[r2SCAN+rVV10] delafossite AgInO2 in R-3m: atomic volume = 14.6 Å3/atom [observed: volume 14.63 Å³/atom (diffraction)]
[DFT (r2SCAN)] Cs3Pb3Bi in P-1, no. 2: atomic volume = 51.2 Å3/atom
[DFT (r2SCAN)] SrAlSi2 in P-3m1: atomic volume = 22.9 Å3/atom
[DFT (r2SCAN)] MgBe2S4 in P21/c, no. 14: atomic volume = 17.1 Å3/atom